Calculated properties

Sr<sub>6</sub>As<sub>3</sub>I<sub>2</sub>Cl (C2/m)
functional: MACE-MPA-0 (machine-learned potential)
polycrystalline transverse sound velocity: 1.993 km/s
elastic-constant Debye temperature T<sub>D</sub>: 201.1 K

SrAuZnSi2 (F222)
functional: DFT-r2SCAN
density of states within about 0.4 eV of the Fermi energy: 0.224 states/eV per atom

Ir<sub>2</sub>Si (I4/mmm), keeping the Pt<sub>2</sub>Si lattice
functional: HSEsol
lowest ω<sub>opt</sub>(Γ) (< 0 if imaginary): 110.3 1/cm

SrCu<sub>2</sub>Sn<sub>2</sub> (C2/m), -1% [001] uniaxial strain
functional: DFT-HSE06
atomic volume: 22.5 A^3/atom

CaAg4P2 (Cmmm), +1.6% biaxial strain in the (001) plane
functional: DFT-PBEsol
remark: without LO-TO splitting
highest phonon wavenumber at q = 0 (without LO–TO splitting): 384 1/cm

CaSc<sub>2</sub>Te<sub>3</sub> (P-3m1)
functional: DFT-PBEsol
intrinsic resistivity at 300 K: 64.8 μΩ-cm

AuIn<sub>3</sub>As<sub>2</sub>Te<sub>2</sub> (P-4m2)
functional: BEEF-vdW
remark: without LO-TO splitting
highest phonon wavenumber at q = 0 (without LO–TO splitting): 193 1/cm

chalcopyrite CuBSe<sub>2</sub> (I-42d), -4.5% [001] uniaxial strain
functional: DFT-r2SCAN
avg. transverse strain ε<sub>T</sub>: 1.662 %

alpha′-Ga<sub>2</sub>S<sub>3</sub> (Cc)
functional: r2SCAN+D4
average electronic part of the relative permittivity: 5.461
orientationally averaged refractive index in the long-wavelength limit: 2.337
measured: Ga2S3 (γ, F-43m): electronic permittivity = 5.8 (298 K, infrared reflectivity)

Sn3Si7 (I-4m2)
functional: DFT-r2SCAN
remark: without LO-TO splitting
highest phonon wavenumber at q = 0 (without LO–TO splitting): 465 1/cm

ordered Mg<sub>0.5</sub>Hg<sub>0.5</sub>Te (Cm)
functional: DFT-HSE06
atomic volume: 34.5 A^3/atom

ilmenite-type MgTiO<sub>3</sub>, biaxially strained by +3% in the (11-20) plane
functional: DFT-PBEsol
remark: without LO-TO splitting
highest phonon wavenumber at q = 0 (without LO–TO splitting): 687 1/cm
measured: unstrained MgTiO3 (R-3): highest zone-centre phonon = 714 cm⁻¹ (powder, 293 K, Raman spectroscopy)

CdZn5S3Se3 (P3m1)
functional: PET-OMat-S (machine-learned potential)
atomic volume: 22.9 A^3/atom

Sn<sub>5</sub>GeSi<sub>3</sub>C (Cm)
functional: LAK
remark: doubtful: it includes the strain energy of another functional's geometry
formation energy: 0.38 eV atom⁻¹

MoAu (Cmme), on the lattice of NbAu
functional: DFT (LDA)
remark: doubtful
density of states within about 0.2 eV of the Fermi energy: 0.851 states/eV per atom

SnSiO4 (Cmmm), -1.5% biaxial strain in the (001) plane
functional: DFT-r2SCAN
maximum distance from Sn to its first-shell neighbors: 2.037 Å
out-of-plane strain ε<sub>⊥</sub> for the (001) orientation: 1.037 %